r²SCAN+U predicts that lithium nickel manganese oxide (Li$_{3}$NiMnO$_{5}$) (C2) has an average volume per atom of 8 Å³/atom.

r2SCAN predicts that LiSr2PdH6 (P4/mmm) has an average volume per atom of 11 Å³/atom.

r²SCAN+rVV10 gives rubidium magnesium bromide (RbMgBr$_{3}$) (P6$_{3}$/mmc) an average volume per atom of 30 Å³/atom.

PBE gives cobalt aluminum vanadium oxide (CoAlV$_{2}$O$_{8}$) (Cm) an average volume per atom of 11 Å³/atom.

r2SCAN predicts that orthorhombic Ba$_{2}$SiO$_{4}$ (Pnma) has an average volume per atom of 16 Å³/atom. In experiments on Ba2SiO4 (Pnma), the volume is 15.84 Å³/atom (diffraction).

r2SCAN gives lithium molybdenum boride (LiMo$_{2}$B$_{6}$) (P6/mmm) an average volume per atom of 8 Å³/atom.

optB86b-vdW gives thallium strontium oxide (Tl$_{2}$SrO$_{2}$) (R$\bar{3}$m) an average volume per atom of 21 Å³/atom.

r2SCAN predicts that rock-salt LaAs has an average volume per atom of 30 Å³/atom. In experiments on LaAs (Fm-3m), the volume is 28.72 Å³/atom (diffraction).